How well do first-principles methods describe C4O4N2SBr2 (C2/c)?

Volume. Calculations give 16.65 Å³/atom with r2SCAN+D4. Measurements give 17.30 Å³/atom (296 K, diffraction).